First-principles data

formula & space group & system & method & remark & volume [Å³/atom] & expt. \\
\hline
orthorhombic Na₂SiAsP & Ima2, orthorhombic & - & DFT (PBEsol) & - & 22.7 & - \\
orthorhombic NiZr₃O & Cmcm, orthorhombic & biaxial ε∥ = -2%, (001) plane & DFT (r2SCAN) & - & 15.6 & - \\
rhombohedral Sn₂HgMgO₆ & R3, rhombohedral & - & MACE-MPA-0 (machine-learned potential) & - & 12.7 & - \\
NbAlF5 & Immm & - & MACE-MPA-0 (machine-learned potential) & - & 13.6 & - \\
Cr2Mo5 & C2/m & - & DFT (PBEsol) & - & 14.2 & - \\
orthorhombic GaNiF₅ & Immm, orthorhombic & - & DFT (PBEsol) & - & 12.6 & - \\
CH8N4O4Te & P-1 & - & SevenNet-0+D3(BJ) (machine-learned potential) & - & 9.5 & - \\
tetragonal BiLiCa & P4/nmm, tetragonal & - & PET-OMat-S (machine-learned potential) & - & 26.9 & - \\
tetragonal ZnBa₄O₅ & I4, tetragonal & - & rigid-ion Morse (force field) & doubtful: it relaxed to a cell whose proportions differ from the given one's by over 8% & 18.6 & - \\
SrNbS3 & Pm-3m & - & BLYP & - & 23.9 & - \\
Y3ScGa4 & Im-3m & - & PET-OMAD-S (machine-learned potential) & - & 21.1 & - \\
rhombohedral Al₃InBSb₅ & R3m, rhombohedral & - & DFT (r2SCAN) & - & 28.4 & - \\
hexagonal PbO & P6₃mc, hexagonal & - & r2SCAN+rVV10 & - & 21.1 & PbO (P4/nmm): volume 19.64 Å³/atom (2 K, diffraction) \\
trigonal Al₄In₂As₃P₃ & P3m1, trigonal & biaxial ε∥ = -0.75%, (0001) plane & DFT (PBEsol) & - & 23.0 & - \\
rhombohedral CuCo₉WTi & R3m, rhombohedral & +0.75% uniaxial deformation along [11̄00] & EAM (force field) & - & 12.1 & - \\
trigonal Pb₂SrTe₃ & P3̄m1, trigonal & - & DFT (r2SCAN) & - & 36.0 & - \\
monoclinic InAg₆Ni₃Sb & Cm, monoclinic & - & hybrid DFT (HSE06) & - & 16.4 & - \\
triclinic Fe₄Sb₄Se₃S & P1, triclinic & pressurized to 20 GPa & DFT (r2SCAN) & - & 15.5 & - \\
orthorhombic Al₂In₂PAs₃ & Cmm2, orthorhombic & biaxial ε∥ = -3%, (001) plane & PBEsol+D3(BJ) & - & 23.3 & - \\
triclinic C₂₀Cl₁₄N₄ & P1̄, triclinic & pressurized to 3 GPa & r2SCAN+D3(BJ) & - & 14.6 & - \\
FeIr8 & I4/mmm & +1% biaxial strain in the (001) plane & SevenNet-0 (machine-learned potential) & - & 14.2 & - \\
trigonal ordered TiS₁.₂Te₀.₈ & P3m1, trigonal & - & rev-vdW-DF2 & - & 22.1 & - \\
monoclinic C₄H₆N₆O₃ & C2/c, monoclinic & biaxial ε∥ = -2.4%, (001) plane & r2SCAN+D3(BJ) & - & 9.3 & unstrained C4H6N6O3 (C2/c): volume 9.76 Å³/atom (100 K, diffraction) \\
PtAg3 & P63/mmc & started as Cmcm & EAM (force field) & - & 17.5 & - \\